compound, space group, system, functional, remark, result, measured
triclinic NbBiO4, -, "substitutional silver impurity at the bismuth site (6-fold site), 1 out of 4", r2SCAN, -, energy of substitution 4.4 eV, -
Ta2Se, P4/nmm, "sheet, 2 layers", r²SCAN+D3(BJ)+SOC, -, calculated band gap 0.0 eV, "bulk Ta2Se (P4/nmm): band gap = 0 eV (a metal, no gap)"
In2CuSe3Cl(010), "Cm, #8", 6.1 Å thin film, PBEsol, -, calculated E_g (direct) 0.885 eV, -
Hg2SeTe(100), "Pmn21, #31", 13.4 Å thin film, PBEsol, -, VBM depth below vacuum 5.0 eV, -
Na2KP(010), "Pmmn, #59", 6.4 Å thin film, vdW-DF3-opt2, -, electron affinity 2.6 eV, -
RuYSi(100), "P4/nmm, #129", 6.2 Å thin film, r²SCAN+SOC, -, workfunction 3.7 eV, -
ScYGe2, "Pmc21, #26", -, r²SCAN+SOC, doubtful: it includes the strain energy of another functional's geometry, E_form -0.9 eV/atom, -
MnK4Cl6, "Im-3m, #229", "substitutional iodine impurity at the chlorine site, 1 out of 18", DD-r²SCANH, -, calculated widest gap in the density of states around E_F 6.287 eV; calculated highest occupied to lowest unoccupied eigenvalue gap 6.287 eV; net magnetic moment of the simulation cell (spin only) 15 Bohr magnetons; maximum local spin moment 4.685 Bohr magnetons, -
Cd2Pb2SSe3, "P1, #1", "neutral interstitial oxygen atom, 32-atom cell, chemical potentials of the pure elements", r²SCAN+rVV10, doubtful: it includes the strain energy of another functional's geometry, ΔE_f -0.3 eV, -
monoclinic Ag2CO3, -, -, PBEsol, -, arithmetic mean of the Voigt and Reuss shear moduli 17.70 GPa; Hill Young's modulus E_H 48.75 GPa; ν (Hill average) 0.378; polycrystalline P-wave velocity 3.809 km s⁻¹; transverse acoustic velocity v_T in polycrystalline form 1.689 km s⁻¹; elastic-constant Debye temperature T_D 245.8 K, -
VMnYSi2, "I-4m2, #119", "neutral manganese-on-vanadium antisite defect, 25-atom cell, chemical potentials of the pure elements", r2SCAN, doubtful, ΔE_f 0.1 eV, -
Ca8Sb5Te, I-4, "As substituting for Sb (site 1 of 2), 1 in 10", PET-OMat-S (machine-learned potential), -, energy of substitution -0.2 eV, -
KHBr2, P63/mmc, "(11-20) surface, 7.7 Å film", HSE06, -, calculated E_g (direct) 5.447 eV, -
AgAu2RhSc4(10-10), "R-3m, #166", 5.4 Å thin film, HISS, -, calculated band gap 0.0 eV, -
PtCoLa2O6, "P21/c, #14", -, PBEsol, -, elastic-constant Debye temperature T_D 327.8 K, -
NbZrO4F, "C2/m, #12", -, HSE06, -, volume per atom 18 Å³/atom, -